DFT results

Compound; Space group; Functional; Calculated band gap [eV]; experimental value
AlGa2N3 (aluminum gallium nitride); Cc; PBE0@PBE; 4.49; AlGa2N3 (alloy, P63mc): band gap 4.09 eV (film, photoluminescence peak)